Computed values

When cristobalite-type BAsO4 [I-4] (+2% uniaxial strain along [110]) is calculated with PET-OMAD-S+D3(BJ) (machine-learned potential) (remark: without LO-TO splitting), the highest-frequency Γ mode without LO–TO splitting is 921 cm-1.
We ran GGA-PBEsol on Ca2AsCl [P3m1] (+3% biaxial strain in the (0001) plane) (remark: without LO-TO splitting) and found that its highest-frequency Γ mode without LO–TO splitting is 243 cm-1.
We ran MACE-MPA-0 (machine-learned potential) on monoclinic Ti2Mo3Ni [Cm] (remark: without LO-TO splitting) and found that its highest-frequency Γ mode without LO–TO splitting is 234 cm-1.
When tetragonal Cs2PbZnBr6 [I4/m] is calculated with PET-OMat-S+D3(BJ) (machine-learned potential) (remark: without LO-TO splitting), the highest-frequency Γ mode without LO–TO splitting is 171 cm-1.
When rhombohedral LaYAlGaO6 [R3] is calculated with GGA-PBE (remark: without LO-TO splitting), the highest-frequency Γ mode without LO–TO splitting is 690 cm-1.
Experiment gives unstrained Te (trigonal, P3121) a highest zone-centre phonon of 140 cm⁻¹ (300 K, Raman scattering). When trigonal Te [P3121] (ε_biax = +1.2% in the (0001) plane) is calculated with PBE+D3(BJ) (remark: without LO-TO splitting), the highest-frequency Γ mode without LO–TO splitting is 128 cm-1.
When monoclinic GeZn2O3 [Cm] is calculated with SevenNet-0 (machine-learned potential) (remark: without LO-TO splitting), the highest-frequency Γ mode without LO–TO splitting is 593 cm-1.
We ran PET-OMat-S (machine-learned potential) on orthorhombic TaV3O8 [Cmmm] (remark: without LO-TO splitting) and found that its highest-frequency Γ mode without LO–TO splitting is 814 cm-1.
When tetragonal Si3C [P-4m2] (ε_biax = +1.2% in the (001) plane) is calculated with DFT-LDA (remark: without LO-TO splitting), the highest-frequency Γ mode without LO–TO splitting is 626 cm-1.
When tetragonal AuCl [P42/ncm] is calculated with PBE+D3(BJ) (remark: without LO-TO splitting), the highest-frequency Γ mode without LO–TO splitting is 332 cm-1.
We ran PET-OMAD-S (machine-learned potential) on tetragonal InTe [I4/mcm] (remark: without LO-TO splitting) and found that its highest-frequency Γ mode without LO–TO splitting is 182 cm-1.
We ran PET-OMat-S (machine-learned potential) on rhombohedral Ir4GeSi3 [R3] (remark: without LO-TO splitting) and found that its highest-frequency Γ mode without LO–TO splitting is 327 cm-1.